Computed values

monoclinic CoPt (space group C2/m)
functional: r2SCAN + SOC
μ_orb of Co (spins ∥ [−0.85 0 1]): 0.080 Bohr magnetons
μ_orb of Pt (spins ∥ [−0.85 0 1]): 0.083 Bohr magnetons
μ_orb of Co (spins ∥ [0.38 0 1]): 0.080 Bohr magnetons
μ_orb of Pt (spins ∥ [0.38 0 1]): 0.100 Bohr magnetons

tetragonal VCrIr2 (space group P4/mmm), Mössbauer signal from 193Ir nuclei
functional: DFT (r2SCAN)
ΔE_Q(Ir): 1.75 mm/s
electric field gradient (EFG) V_zz at iridium nuclei: 11.3 ×10²¹ V/m²
EFG asymmetry (Ir): 0.12

orthorhombic V2IrPd (space group Pmmn)
functional: DFT (r2SCAN)
electric field gradient (EFG) V_zz at iridium nuclei: 3.12 ×10²¹ V/m²
EFG asymmetry (Ir): 0.66

orthorhombic RbHfF5 (space group Cmce), point defect Ta(Hf), under the most favorable growth conditions for the defect
functional: r2SCAN with HSE06 band edges
formation energy ΔE_f with the Fermi level at the center of the bandgap: -0.90 eV

rhombohedral Ca2BiZrO6 (space group R3)
functional: DFT (r2SCAN)
magnitude of the Zr quadrupole coupling constant: 10.4 MHz
highest Zr NQR frequency: 3.13 MHz

P-62m TaN(10-10) on P3121 BeF2(10-10)
functional: r2SCAN+rVV10 with HSE06 band edges
remark: this method failed a lab check: a barrier's change between two metals on one substrate
electron injection barrier: 2.82 eV
hole injection barrier: 8.25 eV

orthorhombic Y6RuS4 (space group Cmcm)
functional: DFT (r2SCAN)
44 component of the elastic stiffness tensor in Voigt notation: 30.1 GPa

monoclinic GeAsSe (space group C2/m)
functional: HSE06 + SOC
relaxation-time-normalized electrical conductivity of the undoped crystal along its most conductive axis at 600 K: 0.00084 ×10¹⁸ per Ω m s
relaxation-time-normalized electrical conductivity of the undoped crystal along its most conductive axis at 900 K: 0.048 ×10¹⁸ per Ω m s
σ/τ (no doping, second principal direction, T = 600 K): 0.00032 ×10¹⁸ per Ω m s
σ/τ (no doping, second principal direction, T = 900 K): 0.019 ×10¹⁸ per Ω m s
smallest eigenvalue of the σ/τ tensor at zero doping and 600 K: 8.7e-05 ×10¹⁸ per Ω m s
smallest eigenvalue of the σ/τ tensor at zero doping and 900 K: 0.0046 ×10¹⁸ per Ω m s

monoclinic Pd(SO4)2 (space group C2/m), at T = 300 K
functional: r2SCAN+rVV10
lattice thermal conductivity along the a axis within a single 100 nm grain: 1.6 W/m-K
b-axis lattice thermal conductivity of a single 100 nm grain: 0.62 W/m-K
c-axis lattice thermal conductivity of a single 100 nm grain: 13 W/m-K

Cd5OS4 (space group I-4m2), N on S's site, site 4f at 0 0.5 0.66
functional: hybrid DFT (HSE06)
acceptor ionization energy (0/-1): 0.75 eV
(0/-1) thermodynamic transition level below the conduction band edge: 0.99 eV

Nb6InSb (space group Pm-3)
functional: DFT (r2SCAN)
Ranganathan–Ostoja-Starzewski anisotropy index: 1.8

monoclinic GeBrF (space group P21/m)
functional: r2SCAN+rVV10 shifted to the HSE06 gap
direct optical absorption onset E_onset at 10 μm⁻¹: 4.10 eV

YNb2Fe2 (space group I4/mmm)
functional: DFT (r2SCAN)
remark: The state that began with all its spins parallel has lost its moments, and lies 37 meV per spin above this order in r2SCAN, which is far less than parallel spins do in the model. So its spins don't follow the model, and none of these values can be relied on
mean spins by Hirshfeld partitioning (Fe): 1.46 μB

MgCu2 (space group Fd-3m)
functional: optB88-vdW
bulk modulus B_0: 92 GPa
experiment: bulk modulus = 87.99 GPa (298 K, adiabatic)

orthorhombic Ca3Au2In9 (space group Immm), Mössbauer signal from 197Au nuclei
functional: DFT (r2SCAN)
ΔE_Q(Au): -0.47 mm/s
electric field gradient (EFG) V_zz at gold nuclei: -4.24 ×10²¹ V/m²
EFG asymmetry (Au): 0.59

BaCO3 (space group R3m), at 300 K
functional: DFT (r2SCAN)
lattice component of thermal conductivity (κ_l): 3.1 W/m-K
monoisotopic lattice thermal conductivity: 3.2 W/m-K
lattice thermal conductivity at a grain size of 100 nm: 2.5 W/m-K
thermal diffusivity due to phonons: 1.7 mm²/s
heat-capacity-weighted anharmonic phonon linewidth as a percentage of frequency: 2.4
experiment: BaCO3 (Pnma): thermal conductivity = 2.3 W/(m K) (polycrystal, 99% dense, 308 K, steady state)